Computed values

Crystal	Symmetry	System	Method	Remark	Result	observed
ScHf4Ti	Amm2	-1.2% biaxial strain in the (100) plane	PET-OMat-S (machine-learned potential)	-	volume 21.3 A^3/atom	-
Rb4HCl2Br	P2/m	-	PET-OMAD-S+D3(BJ) (machine-learned potential)	-	bulk modulus K 17 GPa	-
SbNO	Cc	-	DFT-r2SCAN	-	lowest zone-centre optic mode frequency (negative when imaginary) 136.1 cm^-1; direction-averaged lattice contribution to the thermal conductivity at 300 K 4.744 W m-1 K-1; average lattice thermal conductivity of the isotopically pure crystal at 300 K 4.754 W m-1 K-1	-
orthorhombic zirconium molybdate	-	+1% uniaxial strain along [001]	DFT-PBEsol	-	computed band gap 3.14 eV	-
Pd5SnAs	P4/mmm	-	PET-MAD-S 1.6 (machine-learned potential)	-	volume 16.3 A^3/atom	-
Hg3SeTe2	I-4m2	-0.75% uniaxial strain along [100]	BEEF-vdW	-	lowest zone-centre optic mode frequency (negative when imaginary) 10.21 cm^-1	-
hexagonal Mn3Ge	P63/mmc	-	LDA+SOC	-	D(E) averaged from about 0.2 eV below to about 0.2 eV above E_F 1.463 states/eV per atom; max. atomic spin moment m_s 1.864 Bohr magnetons; maximum absolute local orbital moment 0.028 Bohr magnetons	ordered moment 2.2 μB (hexagonal, breathing kagome, for Mn, 10 K, polarized neutron diffraction)
Li2CdSiSe4	I-42m	-	DFT-r2SCAN	-	electron band mass 0.21 mₑ	-
AgBiOTe	P4/nmm	+0.75% shear strain between [001] and [110]	DFT-r2SCAN	-	average nearest-neighbor distance 2.626 Å; minimum first-shell distance around Ag 2.886 Å; d_max from Ag to its first coordination shell 2.908 Å	-
Sr5Mg	P4/mmm	on the lattice of Ca5Mg	DFT-r2SCAN	-	computed band gap 0.00 eV	-
TiNbC2	R3m	-	DFT (LDA)	-	ΔE_f -0.58 eV atom⁻¹	-
Rh2CuPb	Fm-3m	-	DFT-HSE06	without LO-TO splitting	maximum zone-center phonon frequency (no LO-TO splitting) 188 cm^-1	-
Ge2S2SeTe	P3m1	-	DFT (LDA)	-	volume 20.9 A^3/atom	-
RuSn	P63/mmc	-	DFT-HSE06	-	D(E) averaged from about 0.2 eV below to about 0.2 eV above E_F 0.481 states/eV per atom; average Fermi velocity 6.786 10⁵ m/s	-
BaMg2O3	Immm	+0.8% biaxial strain in the (100) plane	DFT-PBEsol	-	lowest zone-centre optic mode frequency (negative when imaginary) 102.8 cm^-1; direction-averaged lattice contribution to the thermal conductivity at 300 K 8.621 W m-1 K-1; average lattice thermal conductivity of the isotopically pure crystal at 300 K 8.780 W m-1 K-1	-
InSbV2O8	P2	on the lattice of BiSbV2O8	B3PW91	-	computed band gap 3.53 eV	-
NbAuLi	Cmme	at 9 GPa	SG4	-	volume 14.6 A^3/atom	-
In3Al4P3As4	R3m	-	DFT-PBEsol	-	electron band mass 0.09 mₑ	-
TaAg2Cu3	P4mm	at 8 GPa	DFT-HSE06	-	computed band gap 0.00 eV	-
ordered W0.25Mo0.75Se2	P-6m2	-	rVV10	-	computed band gap 0.79 eV	-
AgZn2AlTe4	I-42m	-	DFT-HSE06	-	Debye temperature from elastic constants 212.0 K	-
Ti3Ta3C2N4	P3m1	-	MACE-MPA-0 (machine-learned potential)	-	bulk modulus K 294 GPa	-
Cr2CuRuNi2Ga2	C222	-	DFT (LDA)	not the ground state	net spin moment 0.46 μ_B/atom	-
TiSnO4	Cmmm	-	DFT-HSE06	-	volume 11.2 A^3/atom	-